{"compound": "Sn2Pd", "space_group": "Fm-3m", "method": "DFT-r2SCAN", "energy of formation [eV per atom]": -0.3, "measured": "Sn2Pd (I41/acd): formation enthalpy -150 kJ/mol (at 300 K, by direct drop calorimetry)"}
{"compound": "Ca2SrSiCl2", "space_group": "Immm", "system": "constrained to the SrPb2SiCl2 lattice", "method": "r²SCAN+rVV10", "mean distance to the nearest neighbour [Å]": 3.037, "mean distance from the Ca site to its 2 nearest neighbours [Å]": 2.879}
{"compound": "Sn3CGe2", "space_group": "I-4m2", "method": "HSE12s", "bulk modulus [GPa]": 74}
{"compound": "AlTi4", "space_group": "I4/m", "system": "constrained to the Zr4Al lattice", "method": "DFT-HSE06", "net moment [μB per atom]": 0.5}